Simulation summary

At the HSE06 level, Bi2Se3 (bismuth selenide) (P321) shows a calculated energy band gap of 0.91 eV. Experimentally, Bi2Se3 (tetradymite, R-3m) has a band gap of 0.27 eV (298 K).
According to HSE06, the gallium aluminum oxide GaAl3O6 (R3) has a calculated energy band gap of 6.82 eV. As measured, GaAl3O6 (alloy, R-3c) has a band gap of 7.88 eV (film, XPS energy-loss onset).
According to HSE06, the calcium actinium zirconium telluride CaAc2ZrTe6 (P2_1/c) has a calculated energy band gap of 1.29 eV.
According to HSE06, the magnesium titanium oxide Mg6TiO8 (C2/m) has a calculated energy band gap of 4.63 eV.
According to rev-vdW-DF2, PtRhSe2IF (P-1) has a calculated energy band gap of 0.00 eV.
According to r2SCAN, intermetallic TiRh3Ir8 (P-3m1) has a calculated energy band gap of 0.00 eV.
At the HSE06 level, the hafnium aluminum carbide HfAl8C7 (R3m) shows a calculated energy band gap of 0.00 eV.
At the DD-RSH-CAM with spin-orbit coupling level, the lithium strontium tin telluride Li2SrSn2Te4 (R-3m) shows a calculated energy band gap of 1.55 eV.